Computed values

When a sheet of W3MoS7Te (-1.2% biaxial strain in its plane) is calculated with PW91 (remark: doubtful), the electron affinity is 3.6 eV.
We ran GGA-PBE on TbV₂B₂ in Fddd and found that its cell volume per atom is 15 Å3/atom.
We ran GGA-PBE on La₃Co₂Sn₇ in Cmmm and found that its calculated Eg sampled on the k-grid (possibly larger than the full-zone gap, set to 0 when less than 0.1 eV) is 0.00 eV.
When ordered AlP₀.₂₅As₀.₇₅ in Fmm2 is calculated with GFN1-xTB (tight binding), the cell volume per atom is 22 Å3/atom.
When InBNP in P3m1 (under an applied pressure of 5 GPa) is calculated with GGA-PBE, the cell volume per atom is 14 Å3/atom.
When CdZnTe2 in P3m1 is calculated with r²SCAN, the cell volume per atom is 32 Å3/atom.
When CoO in R-3m is calculated with GGA-PBE (remark: doubtful: it includes the strain energy of another functional's geometry), the heat of formation is -0.8 eV per atom. When CoO (cubic, Fm-3m) is measured, the formation enthalpy is -237.9 kJ/mol, or -1.233 eV/atom (298.15 K).
When ordered Hf₀.₇₅Ti₀.₂₅O₂ in C222 is calculated with GLLB-SC (remark: doubtful), the mh* (harmonic average over directions) is 4.053 m_0.
When ordered Ga₀.₅Al₀.₅N in P3m1 is calculated with LDA, the calculated E_gap is 2.9 eV.
When Hf₂Zr₂NbN₅ in I4/mmm (-2% (110) biaxial strain) is calculated with GGA-PBE, the lattice constant a is 3.182 angstrom, the lattice parameter c is 22.33 angstrom, the ρ_calc is 10.32 g/cm3, the average distance from each atom to its closest neighbor is 2.204 angstrom, the shortest center-to-vertex distance in the N coordination polyhedron is 2.167 angstrom and the longest N–X distance (X = first-shell neighbor) is 2.287 angstrom.
We ran revPBE on rutile NbO2 in P42/mnm (at 8 GPa) and found that its cell volume per atom is 12 Å3/atom. Experimentally, NbO2 (I41/a) at ambient pressure has a volume of 11.68 Å³/atom (diffraction).
We ran GGA-PBEsol on Sr₂ZrTiO₆ in P4/mcc (+3% (001) biaxial strain) and found that its lattice constant a is 5.774 angstrom, its lattice parameter c is 8.013 angstrom, its ρ_calc is 5.102 g/cm3, its average distance from each atom to its closest neighbor is 2.133 angstrom, its shortest center-to-vertex distance in the Sr coordination polyhedron is 2.659 angstrom and its longest Sr–X distance (X = first-shell neighbor) is 3.077 angstrom.